Formula, Symmetry, Case, Theory, Result, lab value
cubic AlP (110), -, film thickness 11.7 Å, PW91, calculated E_g (direct) 1.701 eV, "bulk AlP (F-43m): smallest direct gap 3.6 eV (298 K, at zone centre)"
C54 TiSi2, "Fddd, no. 70", -, DFT (PBE), atomic volume 14.2 Å3/atom, volume 14.14 Å³/atom (diffraction)
In2Al2GaAs5, "C2, no. 5", -, MACE-MPA-0 (machine-learned potential), VRH shear modulus G 26.58 GPa; Hill-averaged Young's modulus 69.88 GPa; maximum zone-centre phonon frequency ω_max of the modelled cell 328.5 cm^-1; enthalpy of mixing ΔH_mix from the C2 end members In2Ga3As5 and In2Al3As5 0.356 meV per atom, -
TaWN2, "P-6m2, no. 187", -, DFT (PBE), DOS within ~0.4 eV of E_F 0.406 states/eV per atom, -